DFT results

Crystal & Space group & System & Theory & Remark & Result & experiment \\
\hline
B3C4Sc4 & Cmmm & - & DFT-r2SCAN & - & atomic volume 11.3 Å³ per atom & - \\
Mn2CuH5 & Imm2 & - & DFT-r2SCAN & - & total magnetic moment per atom 0.75 μ_B/atom & - \\
CaCdS2 & R-3m & - & r²SCAN+rVV10 & - & atomic volume 21.4 Å³ per atom & - \\
EuNiO2 & P4/mmm & - & DFT-r2SCAN & - & D_calc 8.22 g cm⁻³; formation energy with respect to competing phases 40 meV per atom; cohesive energy per atom 5.34 eV per atom; total DOS at the Fermi energy 0.89 per eV per atom & - \\
Si4BiAs5 & P-3m1 & - & DFT-r2SCAN & - & total magnetic moment per atom 0.00 μ_B/atom & - \\
cristobalite-like BO4P & - & - & an optimally tuned hybrid & - & theoretical bandgap 11.78 eV & - \\
CClN & Pmmn & - & r²SCAN+rVV10 & - & D_calc 1.79 g cm⁻³; formation energy with respect to competing phases 460 meV per atom; cohesive energy per atom 4.29 eV per atom & - \\
AlF6NaSr & F-43m & - & DFT-PBE & - & formation energy per atom -3.45 eV per atom & - \\
Hg2Se4Sn & Pmn21 & - & DFT-HSE06 & - & theoretical bandgap 1.08 eV & - \\
CoFe2 & I4/mmm & double counting: fixed, kelvin: 1200 & PBEsol+DMFT at 1200 K with a fixed double counting, paramagnetic & - & energy gap from paramagnetic DMFT 0.0 eV; largest long-lived local moment of the paramagnet along a single axis from dynamical mean-field theory 2.1 Bohr magnetons; largest equal-time local moment along one axis in DMFT 2.45 Bohr magnetons & - \\
ClCs3O & R-3 & - & DFT-r2SCAN & - & formation energy per atom -1.56 eV per atom & - \\
NbSe2Cl2 & C2/m & - & DFT-PBE & - & total magnetic moment per atom 0.00 μ_B/atom & - \\
Zr2MnFe3 & R-3m & - & r²SCAN with spin-orbit coupling in second variation & - & r2SCAN magnetic anisotropy constant K 0.48 MJ/m³; magnetic anisotropy energy (MAE) per magnetic atom calculated with the r²SCAN functional 0.045 meV; orbital magnetic moment of the most magnetic atom (r2SCAN) -0.006 Bohr magnetons & - \\
olivine-type Ca2S4Si & - & - & DFT-HSE06 & - & theoretical bandgap 4.26 eV & - \\
I8PtTe & P2 & - & DFT-HSE06 & - & theoretical smallest direct gap 1.50 eV & - \\
K4P2Zn & R-3m & - & HSEsol & - & theoretical smallest direct gap 1.68 eV; D_calc 2.02 g cm⁻³; formation energy with respect to competing phases -60 meV per atom & - \\
F6HfPb & Cmme & - & r²SCAN+rVV10 & - & atomic volume 13.7 Å³ per atom & - \\
CoO2 & R-3m & - & DFT-r2SCAN & the magnetic order is undecided & maximum local magnetic moment 0.87 Bohr magnetons; magnetization 0.00 T & - \\
B4HfSc & P6/mmm & - & DFT-r2SCAN & - & bulk modulus B 224 GPa & - \\
ThAsSe & P4/nmm & - & r²SCAN+rVV10 & - & shear elastic modulus 46 GPa; elastic modulus 119 GPa & - \\
Ca2CrO6V & P21 & - & r²SCAN+U & - & atomic volume 11.0 Å³ per atom & - \\
Co3GeO6 & R3 & - & DFT-r2SCAN & - & total magnetic moment per atom 0.00 μ_B/atom & - \\
CaAc2GeO6 & R-3 & - & DFT-HSE06 & - & atomic volume 13.6 Å³ per atom & - \\
LiNaTe & F-43m & - & DFT-r2SCAN & - & atomic volume 24.3 Å³ per atom & LiNaTe (Pnma): volume = 25.07 Å³/atom (diffraction) \\
KCu3Cd(CN)6 & P312 & - & DFT-r2SCAN & - & cohesive energy per atom 5.02 eV per atom & - \\
UCN & C2/m & - & DFT-r2SCAN & the magnetic order is undecided & maximum local magnetic moment 1.01 Bohr magnetons; magnetization 0.35 T; absolute DOS spin polarization at E_F 75 %; energy by which FM order is favored over the best competing order 2 meV per magnetic atom & - \\
B7BeGd2 & Pmc21 & - & DFT-PBE & - & total magnetic moment per atom 0.00 μ_B/atom & - \\
MnO4Tl2 & C2/m & - & r²SCAN+rVV10 & - & D_calc 7.78 g cm⁻³; cohesive energy per atom 4.04 eV per atom & - \\
CaLaNi4Zn6 & P6/mmm & no spin & DFT-r2SCAN & - & formation energy per atom -0.32 eV per atom & - \\
Cu2Li4Te3 & I4/mmm & - & r²SCAN+rVV10 & - & atomic volume 20.9 Å³ per atom & - \\
Cl6Cs2W & I4/mmm & - & r²SCAN+rVV10 & - & maximum local magnetic moment 1.17 Bohr magnetons; magnetization 0.00 T & - \\
B6CrV2 & P6/mmm & no spin & DFT-r2SCAN & - & bulk modulus B 300 GPa & - \\